First-principles data

clinopyroxene CaZnGe2O6 in C2/c, No. 15 / DFT-HSE06 / mean atomic volume 12 Å^3/atom [measured: volume = 12.01 Å³/atom (298 K, diffraction)]
Mn2SiO4 in Pnma / DFT-HSE06 / mean atomic volume 12 Å^3/atom [measured: volume = 11.62 Å³/atom (diffraction)]
orthorhombic Y2AuS in Cmcm, No. 63 / DFT-r2SCAN / mean atomic volume 23 Å^3/atom
Au31GaS16 in R-3m, no spin / B3LYP / mean atomic volume 27 Å^3/atom
rhombohedral TlBS2 in R-3m, No. 166 / r2SCAN+rVV10 / mean atomic volume 20 Å^3/atom [measured: volume = 20.49 Å³/atom (diffraction)]
CuInGeS4 in I-4 / r2SCAN+rVV10 / mean atomic volume 21 Å^3/atom
orthorhombic La4Au3Ge in Pmm2, No. 25 / DFT-r2SCAN / mean atomic volume 28 Å^3/atom
stannite Cu2CdSiTe4 in I-42m, No. 121 / DFT-r2SCAN / mean atomic volume 28 Å^3/atom
cubic Ag6CdCl8 in Fm-3m, No. 225 / r2SCAN+rVV10 / mean atomic volume 22 Å^3/atom
triclinic Mg8Hg3SnSe12 in P1, No. 1 / HSEsol / mean atomic volume 27 Å^3/atom
rhombohedral Bi2SbTe in R-3m, No. 166 / r2SCAN+rVV10 / mean atomic volume 32 Å^3/atom
trigonal Hg2Tl7 in P-3m1, No. 164 / r2SCAN+rVV10 / mean atomic volume 28 Å^3/atom
orthorhombic Zr6C2O in Pnnm, No. 58 / DFT-r2SCAN / mean atomic volume 17 Å^3/atom
HfZrO in P3m1 / DFT-r2SCAN / mean atomic volume 16 Å^3/atom
hexagonal Zr5Pb3Si in P63/mcm, No. 193 / DFT-r2SCAN / mean atomic volume 22 Å^3/atom
ZrPd2Al5 in I4/mmm / DFT-r2SCAN / mean atomic volume 16 Å^3/atom
monoclinic CdAl4O7 in C2/c, No. 15 / DFT-r2SCAN / mean atomic volume 12 Å^3/atom
orthorhombic MnGe2Se4 in Ama2, No. 40 / DFT-r2SCAN / mean atomic volume 25 Å^3/atom
tetragonal Na2Nb5O9 in P4/mmm, No. 123, spin-restricted / r2SCAN+rVV10 / mean atomic volume 13 Å^3/atom
LaSnBi in P4/nmm / DFT-r2SCAN / mean atomic volume 32 Å^3/atom
orthorhombic MnSn2O6 in Pbcn, No. 60 / DFT-HSE06 / mean atomic volume 11 Å^3/atom
orthorhombic Fe3B4 in Immm, No. 71, spin-restricted / DFT-r2SCAN / mean atomic volume 8 Å^3/atom
rhombohedral ErMo6S8 in R-3, No. 148 / DFT-r2SCAN / mean atomic volume 18 Å^3/atom
tetragonal Mg2NiIr5B2 in P4/mbm, No. 127 / DFT-r2SCAN / mean atomic volume 13 Å^3/atom